Simulation summary

We ran HSE06 on SrHgTe2 in R-3m, rhombohedral and found that its computed band gap is 0.69 eV.
We ran the learned potential PET-OMATPES, at its own relaxed structure and not DFT's on Mo3Ni3Ge2P in P-62m, hexagonal and found that its volume in a learned potential, at its own relaxed structure is 12.94 Å³ per atom, its formation energy in a learned potential, at its own relaxed structures is -0.306 eV per atom and its energy above rivals in a learned potential, at its own relaxed structures is 30 meV per atom.
When UAu2Si2 in I4/mmm, tetragonal is calculated with PBE, the net moment is 0.00 μB/atom.
When Sc6IrTe2 in P-62m, hexagonal is calculated with r2SCAN, the density is 5.98 g/cm³, the energy above competing phases is 8 meV/atom, the cohesive energy is 4.89 eV/atom and the states at Fermi level is 0.93 per eV per atom.
We ran r2SCAN on LaIr2Ge2 in P4/nmm, tetragonal and found that its computed band gap is 0.00 eV. Experimentally, LaIr2Ge2 (P4/nmm) has a band gap of 0 eV (a metal, no gap).
We ran HSE06 on LiLu2NbO6 in R3, rhombohedral and found that its computed least direct gap is 5.65 eV and its density is 7.05 g/cm³.
We ran r2SCAN+rVV10 on Ni2MnF8 in P-1, triclinic and found that its computed least direct gap is 0.68 eV.
We ran r2SCAN+D4 on Si2H6ClF in P21, monoclinic and found that its volume is 15.1 Å³/atom.
We ran r2SCAN on OsSi3P3H in Cmc21, orthorhombic and found that its net moment is 0.00 μB/atom.
We ran r2SCAN on MgV8O9 in P-1, triclinic and found that its net moment is 0.00 μB/atom.
We ran r2SCANh on Ca2Mg2TiSiO8 in Pmn21, orthorhombic and found that its energy of formation is -3.24 eV/atom.
When LaAu2Sn in R-3m, rhombohedral (spin-restricted) is calculated with r2SCAN, the volume is 24.2 Å³/atom.